1. PtNiCu2Al4 (Pmmm), +1% biaxial strain in the (001) plane: DFT-PBEsol N(E) within ~0.2 eV of EF 0.246 states/eV per atom, elastic strain energy 0.905 meV per atom, mean in-plane normal stress in the tension-positive convention 1.132 GPa
2. CdS (cadmium sulfide) (P6_3mc, #186), keeping the CdSe lattice: DFT-PBE stiffness matrix element C33 57.51 GPa, stiffness matrix element C44 16.44 GPa, Poisson's ratio from the Hill-averaged bulk and shear moduli 0.227, vL (polycrystal) 3.585 km s⁻¹, shear sound speed (polycrystalline) 2.129 km s⁻¹, ΘD (elastic) 227.0 K [experiment: unstrained CdS (P63mc): C44 = 14.89 GPa (quoted from Bolef et al.), longitudinal speed of sound = 4.5 km/s (300 K), Debye temperature = 215 K (from elastic constants, low-temperature limit, T = 0); unstrained CdS (hexagonal, P63mc): Poisson's ratio = 0.38 (polycrystal, 293 K); unstrained CdS (hexagonal, class 6mm, P63mc): transverse speed of sound = 1800 m/s, or 1.8 km/s (piezoelectrically stiffened shear mode v4D); unstrained CdS (wurtzite, P63mc): C33 = 91.83 GPa (single crystal, 300 K, adiabatic)]
3. CsCl-type AlPd: MEAM (force field) (remark: without LO-TO splitting) top zone-centre optical mode 258 cm-1
4. CdZnSn2O6 (R3, #146): MACE-MPA-0 (machine-learned potential) (remark: without LO-TO splitting) top zone-centre optical mode 585 cm-1